Within r²SCAN+rVV10, Ag3CuF6 (R-3) is found to have a theoretical bandgap of 0.60 eV.
Within r²SCAN+rVV10, Br6CrCs2Li (P-3m1) is found to have a net magnetic moment μ of 0.00 μB per atom.
Measurements on V2O5 (Pmmn) find a formation enthalpy of -373 kcal/mol (298 K). vanadium pentoxide (Fdd2) was studied in r²SCAN+U, where its ΔH_f equals -2.24 eV atom⁻¹.
F2LiNTh (I4_1/amd) was studied in r²SCAN+rVV10, where its density equals 7.34 g/cm³, its E_hull (compound itself excluded from the hull) equals 79 meV/atom and its cohesion energy equals 6.03 eV atom⁻¹.
Within HSE06, lithium hexafluoroantimonate (R-3) is found to have a theoretical lowest direct bandgap of 7.79 eV, a density of 3.55 g/cm³ and an E_hull (compound itself excluded from the hull) of -154 meV/atom.
In experiments on CuAlTe2 (I-42d), the band gap is 2.06 eV (chalcopyrite, 300 K). copper aluminum ditelluride (I-42d) was studied in HSE06 with spin-orbit coupling, where its theoretical bandgap equals 2.08 eV.
Within PBE, Ag2KSe4V (I-42m) is found to have a ΔH_f of -0.54 eV atom⁻¹.
K2Te2Zn (P-4m2) was studied in r²SCAN, where its density equals 3.98 g/cm³, its E_hull (compound itself excluded from the hull) equals 110 meV/atom and its cohesion energy equals 2.48 eV atom⁻¹.
BiO4Pd2 (I4_1/a) was studied in a learned potential, Reuss's bound at 300 K, on a structure that the potential relaxed and DFT didn't, where its MLFF Reuss bound on the bulk modulus at T = 300 K equals 153.5 GPa.
Within r²SCAN+rVV10, As2CdCuLa (P3m1) is found to have a net magnetic moment μ of 0.00 μB per atom.
Measurements on CrO2 (P42/mnm) find a bulk modulus of 235 GPa (powder, high-pressure X-ray diffraction). Within r²SCAN+U, CrO2 (C2/m) is found to have a bulk modulus K of 176 GPa.
Within r²SCAN, BaBeSi (P6_3/mmc) is found to have a bulk modulus K of 50 GPa.
Within r²SCAN+rVV10, KHfO2F (P4/mmm) is found to have a mean atomic volume of 14.1 Å3/atom.
EuI2 (Pnma) was studied in r²SCAN, where its net magnetic moment μ equals 2.33 μB per atom.
Within r²SCAN, BeFeSi (Fdd2) is found to have a bulk modulus K of 218 GPa.
RbBaSrCd6 (Imm2) was studied in r²SCAN, where its net magnetic moment μ equals 0.00 μB per atom.